{"compound": "BaCaTi2O6", "space_group": "Fm-3m", "system": "-0.75% biaxial strain in the (111) plane", "method": "r2SCAN+SOC", "theoretical band gap [eV]": 2.23}
{"compound": "CoPt3GeSi3", "space_group": "Pm", "system": "+1.5% uniaxial strain along [100]", "method": "revPBE", "theoretical band gap [eV]": 0.00}
{"compound": "LaYAl2O6", "space_group": "P4/mmm", "system": "-1.6% uniaxial strain along [001]", "method": "DFT (r2SCAN)", "theoretical band gap [eV]": 3.51}
{"compound": "LuPtSn2", "space_group": "P4/mmm", "method": "WC", "theoretical band gap [eV]": 0.00}
{"compound": "Au6SbAsO8", "space_group": "P23", "system": "on the lattice of Ag6SbAsO8", "method": "DFT-PBEsol", "theoretical band gap [eV]": 0.00}
{"compound": "SC16 AlAs", "method": "DFT-PBE", "theoretical band gap [eV]": 0.31, "experimental value": "AlAs (F-43m): band gap = 2.16 eV"}
{"compound": "YSi2TaO8", "space_group": "I-4m2", "system": "-1% uniaxial strain along [100]", "method": "DFT (r2SCAN)", "theoretical band gap [eV]": 3.79}
{"compound": "cubic perovskite MgSnO3", "system": "at 10 GPa", "method": "GW (G0W0@PBE)", "theoretical band gap [eV]": 2.71, "experimental value": "MgSnO3 (phase not stated): optical gap = 3.38 eV (film, direct allowed, spray-deposited from 1:1 Mg:Sn solution, annealed at 500 C, Tauc plot)"}